First-principles data

GGA-PBE gives a (10-10) slab of ZnO (thickness ~14 Å, Mg replacing the outermost Zn atoms) a mean nearest-neighbor separation of 1.956 Å, an out-of-plane distance between the outermost atoms of 12.26 Å and a distance from a substituted site to the nearest host atom in the film of 1.893 Å.
revPBE predicts that a neutral Se self-interstitial (Se_i) in ordered Cd0.2Zn0.8S0.2Se0.8 (space group #8) (periodic cell with 30 atoms) has a calculated largest energy gap near the Fermi level of 1.340 eV and a calculated energy gap between occupied and unoccupied states of 1.340 eV.
MACE-MPA-0+D3(BJ) (machine-learned potential) gives Te (space group C2) (remark: doubtful: it relaxed to a cell whose proportions differ from the given one's by over 8%) a cell volume per atom of 30.8 Å³ per atom. Experimentally, Te (P3121) has a volume of 34.00 Å³/atom (diffraction).
GGA-PBE predicts that a neutral Zr antisite on the W site (Zr_W) in ZrWS2 (space group #25) (periodic cell with 32 atoms) has a near-Fermi-level density of states (DOS, window half-width ≈ 0.4 eV) of 0.519 states/eV per atom.
GGA-PBE predicts that chalcopyrite AgGaSe2 has a cell volume per atom of 25.7 Å³ per atom. As measured, it has a volume of 24.26 Å³/atom (diffraction).
SevenNet-l3i5+D3(BJ) (machine-learned potential) predicts that PbFCl-type YOCl(100) (7.8 Å slab) has a surface energy per unit area of 0.88 J m-2.
r²SCAN+D3(BJ) predicts that skippenite (Bi2Se2Te) (remark: doubtful: it includes the strain energy of another functional's geometry) has a formation energy from the elements of -0.35 eV per atom. In the lab, it shows a formation enthalpy of -128 kJ/mol, or -0.265 eV/atom.
r²SCAN+SOC predicts that a (001) slab of NiSi (thickness ~8 Å, Ti replacing the outermost Ni atoms) has a near-Fermi-level density of states (DOS, window half-width ≈ 0.2 eV) of 0.738 states/eV per atom.
GGA-PBEsol predicts that TeS3(111) (space group #229) (4.8 Å slab) (remark: doubtful: the gap is so narrow that the bands may be crossed or inverted) has a calculated min. direct gap of 0.295 eV.
PBE+D3(BJ) gives the (010) surface of In2GaSb2As (space group Cm) (4.5 Å film) a valence band maximum below the vacuum level of 4.83 eV.
DFT-LDA predicts that the (100) surface of FeB-type HfSi (space group Pnma) (10.2 Å film) (remark: doubtful: it includes the strain energy of another functional's geometry) has a surface energy per unit area of 2.87 J m-2.
GGA-PBEsol predicts that N substituting for O in α-Al2O3 (space group R-3c) (1 in 24) has an a-axis lattice constant of 4.788 Å, a cell parameter along the c axis of 13.04 Å, a mean distance between the dopant and its 4 nearest neighbours of 1.953 Å and a change in average atomic volume of 0.645 %.
GGA-PBE predicts that a (101) film of RuNi (about 8 Å thick ({111} on the underlying cubic axes), with Ag for the outermost Ni) has a near-Fermi-level density of states (DOS, window half-width ≈ 0.2 eV) of 1.368 states/eV per atom.
DFT-LDA predicts that a sheet of MoSeTe has a reciprocal of the direction-averaged inverse hole effective mass of 0.855 m_0.
SevenNet-l3i5 (machine-learned potential) predicts that ordered Sn0.4Ge0.6Se0.4Te0.4S0.2 (space group #8) has a largest normal-mode wavenumber at the simulation cell's Brillouin-zone center of 236.1 1/cm.
r²SCAN+rVV10 gives ordered Sc0.25Al0.75N(11-20) (space group #156) (8.0 Å slab) (remark: doubtful: it includes the strain energy of another functional's geometry) a surface energy per unit area of 2.06 J m-2.
DFT-LDA predicts that BeMgO2(11-20) (space group #156) (4.5 Å slab) has a CBM depth below vacuum of 2.52 eV.
PBE+D3(BJ) gives ordered In0.5Ga0.5S0.5Se0.5 (space group #187) an a-axis lattice constant of 3.820 Å and a cell parameter along the c axis of 16.16 Å.
MACE-MPA-0+D3(BJ) (machine-learned potential) gives Bi2InSbTe6 (space group #6) a formation energy from the elements of -0.22 eV per atom.
GGA-PBE gives the (10-10) surface of δ-AuSn (space group P63/mmc) (11.3 Å film) an electron work function of 4.26 eV.
r²SCAN predicts that ordered LiAl0.5Ga0.5O2 (space group #20) (remark: doubtful: it includes the strain energy of another functional's geometry) has an energy of mixing ΔE_mix (reference states: LiAlO2 and LiGaO2, both in space group P41212) of 3.398 meV atom⁻¹.
r²SCAN predicts that a freestanding sheet of BiAsSeTe2 (space group #160) (number of layers: 1) (remark: doubtful) has a CBM depth below vacuum of 4.29 eV.
PET-MAD-S 1.6 (machine-learned potential) predicts that Li at the Mg position (Li_Mg) (site 2 of 2) in ordered Mg0.4Cd0.6Te (space group #8) (substituted fraction x = 1/6) has a ΔE_sub of 0.56 eV.
PET-MAD-S 1.6 (machine-learned potential) gives NbW (space group #221) an elastic Debye temperature θD of 268.2 K.
LAK gives a neutral vacant Te site (Va_Te) in ordered NaAgSe0.25S0.25Te0.5 (space group #107) (supercell size: 24 atoms, reference: pure elements) (remark: doubtful: it includes the strain energy of another functional's geometry) a formation enthalpy of 1.87 eV.
GGA-PBEsol predicts that S at the N position (S_N) (site 4 of 4) in YSc5N6 (space group #10) (substituted fraction x = 1/12) (remark: doubtful: it includes the strain energy of another functional's geometry) has a ΔE_sub of 0.96 eV.
HSE06@PBE gives Ca2AsBr (space group P3m1) a calculated band gap of 2.45 eV.
rigid-ion Morse (force field) predicts that Al4ZrTiO10 (space group Amm2) has a B0 of 201 GPa.
optB88-vdW predicts that Ag at the Cd position (Ag_Cd) in Cu2Cd Laves phase (space group #194) (25% Ag substitution) has a near-Fermi-level density of states (DOS, window half-width ≈ 0.4 eV) of 0.341 states/eV per atom.
optB88-vdW gives ordered Cd0.5Hg0.5Te(11-20) (space group #156) (9.1 Å slab) a valence band maximum below the vacuum level of 5.26 eV.
AM05 gives W (space group #229) a near-Fermi-level density of states (DOS, window half-width ≈ 0.2 eV) of 0.438 states/eV per atom and an average vF of 8.404 10⁵ m/s.
GGA-PBE gives ordered Mg0.8Zn0.1Cd0.1O (space group #10) a reciprocal of the direction-averaged inverse hole effective mass of 1.125 m_0 and an energy of mixing ΔE_mix (reference states: Mg4CdO5 and Mg4ZnO5, both in space group R-3m) of 10.63 meV atom⁻¹.